First-principles data

1. Lu12Re3Ru4 [P-6]: r²SCAN mean atomic volume 21.7 Å3/atom
2. rhombohedral TaHfC2 [R-3m]: r²SCAN shear modulus of elasticity 220 GPa, Young's modulus 528 GPa; vs measured: TaHfC2 (alloy, Fm-3m): Young's modulus 559.3 GPa